First-principles data

DFT-LDA run on Au1 Mg1 Sb1 (F-43m, No. 216) (remark: doubtful: it includes the strain energy of another functional's geometry) finished: formation energy from the elements = -0.47 eV/atom
SevenNet-l3i5 (machine-learned potential) run on ordered AgSnSi1.5Ge0.5Te4 (C2/m, No. 12) finished: formation energy from the elements = 0.02 eV/atom
GGA-PBEsol run on NbW3 (Fm-3m) finished: formation energy from the elements = -0.07 eV/atom
GGA-PBEsol run on Fe1 P2 Ru1 (Pmc2_1, No. 26) finished: formation energy from the elements = -0.70 eV/atom
MACE-MPA-0 (machine-learned potential) run on ordered Cd0.125Hg0.125Zn0.75Se (P-42m, No. 111) finished: formation energy from the elements = -0.64 eV/atom
GGA-PBEsol run on Ca2 Co5 Ge4 (C2/m, No. 12) finished: formation energy from the elements = -0.38 eV/atom
r2SCAN+D3(BJ) run on InSbTe2S (Cm) finished: formation energy from the elements = -0.33 eV/atom
GGA-PBEsol run on ordered Hf0.5Ti0.5O2 (P2/c, No. 13) (remark: doubtful: the cells may differ in a second way, such as a distortion that only some of them made, so their differences needn't come from the stated change) finished: formation energy from the elements = -3.40 eV/atom; vs measured: HfTiO4 (orthorhombic alpha-PbO2 type, disordered, Pbcn): formation enthalpy = -2034 kJ/mol (powder, 298 K, oxide-melt solution calorimetry with tabulated oxide enthalpies)